{"compound": "calcium difluoride", "space_group": "#225", "system": "+1.5% uniaxial strain parallel to [110]", "experiment": "unstrained CaF2 (Fm-3m): smallest direct gap 12.1 eV (far-UV reflectance)", "method": "r2SCAN", "calculated smallest direct gap [eV]": 8.226}
{"compound": "SiGe3S4Se4", "space_group": "#1", "method": "LDA", "ΔH_mix relative to SiSSe (P21/c) and GeSSe (P21/c) [meV per atom]": 0.556}
{"compound": "Nb2VMn3", "space_group": "#123", "system": "biaxially strained by +3% in the (110) plane", "method": "MACE-MPA-0 (machine-learned potential)", "lowest optical phonon frequency at Γ (imaginary shown as negative) [1/cm]": 75.72}
{"compound": "LuTiAl6", "space_group": "#187", "method": "PET-OMat-S (machine-learned potential)", "formation energy from the elements [eV per atom]": -0.32}